Calculated properties

PET-OMAD-S (machine-learned potential) gives the (112̄0) facet of HfTaC₂ (space group R3̄m) (8.0 Å thick film) a surface energy γ of 3.68 J/m2.
PET-MAD-S 1.6 (machine-learned potential) predicts that an As substitutional on Ge (AsGe) in GeCSi₆ (space group R3) (on 1 of 4 sublattice sites) has a substitution energy E_sub of 0.05 eV.
MACE-MPA-0 (machine-learned potential) gives an Al substitutional on Si (AlSi) (site 1 of 5) in Si₅GeN₈ (space group Pm) (on 1 of 10 sublattice sites) a substitution energy E_sub of 0.85 eV.
HSE06@PBE predicts that the (110) facet of AlSb (17.4 Å thick film) has a calculated direct band gap of 1.781 eV. Experiment gives bulk AlSb (F-43m) a smallest direct gap of 2.39 eV (extrapolated to 0 K).
PBEsol predicts that Si₃SnC₂ (space group P321) has a bulk modulus B of 137 GPa.
SCAN predicts that Hf₂NbTaTiC₅ (space group Imm2) (remark: doubtful: it includes the strain energy of another functional's geometry) has an energy of mixing ΔE_mix (reference states: Hf₂NbTi₂C₅ and Hf₂NbTa₂C₅, both in space group Imm2) of -20.25 meV per atom.
PBEsol predicts that a thin film exposing the (0001) face of Nb₂Mn (thickness ≈ 11 Å, indexed as {111} in the underlying cubic cell, Ti substituted for the outermost Nb) has a density of states within about 0.2 eV of the Fermi energy of 1.216 states/eV per atom and a maximum atom-resolved spin moment of 0.000 μ_B.
PBE predicts that the (0001) facet of hcp Cd (15.9 Å thick film) has a mean distance to the closest neighbouring atom of 3.020 angstrom, a film thickness t from the outermost nuclear positions of 14.36 angstrom and a closest atom–atom distance of 3.020 angstrom.
PBE gives the (101̄0) facet of Re₃Co (space group P6₃/mmc) (9.2 Å thick film) a workfunction of 4.68 eV.
HSE06 gives Al₄As₃P (space group P4̄3m) (remark: doubtful: it includes the strain energy of another functional's geometry) an energy of mixing ΔE_mix (reference states: AlP and AlAs, both in space group F4̄3m) of 5.397 meV per atom.
PBE gives the (110) facet of B2 KCl (space group Pm3̄m) (13.6 Å thick film) a conduction band minimum below the vacuum level of 1.35 eV. As measured, KCl (Fm-3m) has an electron affinity of 0.38 eV (single crystal, additively coloured crystal with K colloids, 300-450 C, assuming metal work function 2.2 eV, electronic conductivity temperature dependence).
r²SCAN gives the (110) surface of rock-salt BaS (space group Fm-3m) (6.8 Å film) (remark: doubtful: it includes the strain energy of another functional's geometry) a surface energy γ of 0.81 J/m2.